Computed values

Formula & Space group & observed & Theory & Theoretical energy gap [eV] \\
\hline
alpha-NiS & No. 194 & band gap 0.15 eV (hexagonal NiAs-type, low-temperature phase, single crystal, optical reflectivity) & r²SCAN & 0.00 \\
SrSn₂Sb₂ & No. 12 & - & mBEEF & 0.00 \\
ordered MgSe₀.₅Te₀.₅ & No. 122 & - & SCAN+rVV10 & 2.96 \\
PbCd₃Se₃Te & No. 25 & - & HSE & 1.83 \\